Calculated properties

PBEsol run on MnP-type FeP [Pnma], (100) surface, 10.2 Å film (remark: not the ground state) finished: calculated electronic band gap = 0.0 eV
optB88-vdW run on platinum diantimonide (PtSb2) [P-3m1], (10-10) facet, 3.5 Å thick film finished: calculated electronic band gap = 0.0 eV; vs experiment: bulk PtSb2 (pyrite, Pa-3): band gap = 0.11 eV (little temperature dependence up to room temperature)
PBEsol run on YSc2InN4 [I4/mmm], (100) surface, 9.3 Å film finished: calculated electronic band gap = 0.9 eV
PBE run on PbSiGe2 [P3m1], (11-20) surface, 10.4 Å film finished: calculated electronic band gap = 0.3 eV
PBE+D3(BJ) run on Au3 Ga4 In2 [P-3m1], (10-10) facet, 7.7 Å thick film finished: calculated electronic band gap = 0.0 eV
PBE0@PBE run on NaCl-type rubidium bromide, (110) facet, 9.7 Å thick film finished: calculated electronic band gap = 5.7 eV; vs experiment: bulk RbBr (Fm-3m): band gap = 7.7 eV (single crystal)
r²SCAN run on rock-salt lutetium bismuthide, (001) facet, 9.2 Å thick film finished: calculated electronic band gap = 0.0 eV; vs experiment: bulk LuBi (Fm-3m): band gap = 0 eV (metallic, no gap)
HSEsol run on anti-CdCl2-type cesium monoxide, (11-20) facet, 4.1 Å thick film finished: calculated electronic band gap = 1.7 eV; vs experiment: Cs2O (R-3m): band gap = 2.0 eV (n-type)
optB88-vdW run on Si2CGe [P-4m2], (100) surface, 5.2 Å film finished: calculated electronic band gap = 0.0 eV
PBE run on niobium tetratelluride (NbTe4) [P4/mcc], (110) facet, 13.8 Å thick film finished: calculated electronic band gap = 0.0 eV; vs experiment: bulk NbTe4 (P4/mcc): band gap = 0 eV (metallic, no gap)
HSE06@PBE run on N3 Na1 Si2 [Cmc21], (110) facet, 14.3 Å thick film finished: calculated electronic band gap = 4.3 eV
LDA run on ordered Zr0.75Ti0.25Se2 [Pmm2], freestanding sheet, 2L finished: calculated electronic band gap = 0.2 eV